Calculated properties

BaSrHf2S6 [P-6m2] | HSE06 | computed smallest direct gap: 0.811 eV
Heusler Co2FeSi | r²SCAN | volume: 11.0 Å³ per atom
BaSrF4 [P4/mmm] | LDA | shear modulus (Hill average): 34.58 GPa | Young's modulus (Hill average): 91.63 GPa | elastic constant C11: 132.5 GPa | elastic constant C12: 61.22 GPa | elastic constant C13: 65.16 GPa
CuPt-type InAlP2 | r²SCAN | computed smallest direct gap: 2.159 eV; vs lab value: Al0.5In0.5P (alloy, F-43m): smallest direct gap = 2.61 eV (film, 6e+17 carriers per cm³, p-type cladding layer in laser structure, photoreflectance)
SrPbHfTiO6 [I-4], -1% biaxial strain in the (100) plane | PBEsol (remark: doubtful) | electron effective mass: 0.81 electron masses
Bi2S3, nanosheet, in-plane strain: -1%, biaxial | PBEsol | electron effective mass: 0.31 electron masses
trigonal Sn3Se2Te [P-3m1, trigonal], -0.75% equibiaxial strain in (0001) | PBE (remark: without LO-TO splitting) | highest zone-center phonon: 148 cm⁻¹
monoclinic GaAl5As6 [Cm, monoclinic], -2% uniaxial deformation along [100] | PET-OMAD-S (machine-learned potential) | energy relative to the unstrained cell: 2.712 meV/atom | uniaxial stress, positive in tension: -1.878 GPa
zinc-blende SiGe [F-43m, cubic] | PBEsol | mean electronic relative permittivity: 15.04
hexagonal Pt2Mg3 [P63/mmc, hexagonal] | PBEsol | density: 7.819 g/cm³ | mean distance to the nearest neighbour: 2.641 Å | lattice constant a: 4.267 Å | lattice constant c: 12.47 Å | mean distance from the Mg site to its first shell of neighbours: 2.927 Å
Bi2Te3-type In2Te3 [R-3m] | PBE+D3(BJ) | volume: 30.0 Å³ per atom; vs lab value: In2Te3 (F-43m): volume = 35.18 Å³/atom (diffraction)
YCo4Ni [P-6m2], +4.5% shear strain between [11-20] and [0001] | SevenNet-0 (machine-learned potential) | energy relative to the unstrained cell: 4.812 meV/atom | shear stress: 2.459 GPa